Formula; Symmetry; System; Functional; Calculated E_g [eV]; experiment
PH4Br; P4/nmm, #129; -; DFT-HSE06; 5.31; -
Mn2O3; R-3, #148; -; DFT-HSE06; 2.53; Mn2O3 (ζ, perovskite, P-1): band gap 0.45 eV (direct)
CdMgRb2Br6; P4/m, #83; start: r²SCAN; GW (G0W0 from r2SCAN); 4.50; -
VInCu2S4; P2, #3; -; DFT-r2SCAN; 1.22; -
Li4GeO4; Cmcm; start: r²SCAN; GW (G0W0 from r2SCAN); 7.69; -
Cs2CdBr4; Pnma; -; r2SCAN+rVV10; 3.85; -
NbTa2B4; Immm, #71; -; DFT-PBE; 0.00; -
AlMn4LiAs4; I-42m, #121; -; DFT-HSE06; 1.46; -
CeNH; F-43m, #216; -; DFT-PBEsol; 1.59; -
Ba2FeSnO6; P4mm; -; DFT-r2SCAN; 0.00; -
Au2PtCl4; C2/m, #12; -; DFT-HSE06; 2.67; -
RbCsO; R3m, #160; -; DFT-HSE06; 1.91; -
FeBe2N2; P-3m1, #164; -; DFT-HSE06; 1.70; -
La4CNTeCl3; R3m, #160; -; DFT-HSE06; 0.90; -
AlCsI4; Pnna, #52; -; HSEsol; 4.33; -
TcK2O4; I4/mmm, #139; -; DFT-HSE06; 1.41; -
CuCaP; P63/mmc, #194; -; HSEsol; 0.47; CuCaP (hexagonal, planar Cu-P sheets, P63/mmc): optical gap 2.5 eV (film, optical transmission and reflection)
GaCaNaN2; P2/m, #10; -; DFT-HSE06; 1.59; -
BeLiB3N4; Pm, #6; -; r2SCANh; 4.78; -
AuRbBr2; Pnma, #62; -; DFT-HSE06; 4.20; -
Sn4AuCs5; P-1, #2; -; DFT-r2SCAN; 0.96; -
Hg6La2Sr; P6/mmm, #191; -; DFT-r2SCAN; 0.00; -
1T-NbTe2; -; treated as non-magnetic; r2SCAN+rVV10; 0.00; NbTe2 (C2/m): band gap 0 eV (a metal, no gap)
BaSiB2O6; P1; -; G0W0 with spin-orbit coupling; 8.94; -
InZn2CuSe4; I-42m, #121; -; r2SCANh; 1.38; -
AlLiF4; Pnc2, #30; -; DFT-HSE06; 9.99; -
K2C3O4F6; Pnnm, #58; -; PBE0; 8.40; -
Na3ZnO5P; P21/c, #14; -; DFT-r2SCAN; 3.37; -
Mg2BiNa3O6; C2/m, #12; -; DD-r2SCANH with spin-orbit coupling; 4.97; -
TiZrSr2O6; I4/m, #87; -; DFT-HSE06; 4.20; -
LiBeAlN2; P21/c; -; DFT-HSE06; 4.78; -
TiZrO4; I41/amd, #141; -; DFT-HSE06; 5.16; TiZrO4 (alloy, Pbcn): band gap 3.65 eV (diffuse reflectance at room temperature)